Computed values

Task: estimate the PET-OMAD-S (machine-learned potential) result for TlBiCl$_{4}$ (space group Cmmm).
Answer: enthalpy of formation -0.99 eV atom⁻¹

Q: What does GGA-PBEsol give for Sr$_{2}$ZrTiO$_{6}$ (space group Pmm2)?
A: The enthalpy of formation is -3.31 eV atom⁻¹.

Q: What does rev-vdW-DF2 give for GeTe (space group P63/mmc)?
A: The enthalpy of formation is -0.04 eV atom⁻¹.
In experiments on GeTe (R3m), the formation enthalpy is -33.4 kJ/mol, or -0.173 eV/atom (298 K).

Task: estimate the GGA-PBEsol result for germanium oxide (space group C2/c).
Answer: enthalpy of formation -1.62 eV atom⁻¹
In experiments on GeO2 (phase not stated), the formation enthalpy is -551 kJ/mol (298 K).

Q: What does GGA-PBEsol give for In$_{4}$Ga$_{3}$Sb$_{7}$ (space group R3m) (14% unlike-species pairs, R3m ordering)?
A: The enthalpy of formation is -0.07 eV atom⁻¹.

Q: What does DFT-LDA give for PtCu2Al3 (space group P4/mmm)?
A: The enthalpy of formation is -0.46 eV atom⁻¹.

Q: What does r²SCAN give for AuGaS$_{2}$ (space group P3m1) (remark: doubtful: it includes the strain energy of another functional's geometry)?
A: The enthalpy of formation is -0.31 eV atom⁻¹.

Q: What does vdW-DF-C09 give for lithium metaaluminate (space group P6$_{3}$/mmc)?
A: The enthalpy of formation is -2.69 eV atom⁻¹.
Experimentally, LiAlO2 (P41212) has a formation enthalpy of -1190 kJ/mol (298 K, Kubaschewski's thermochemical tables).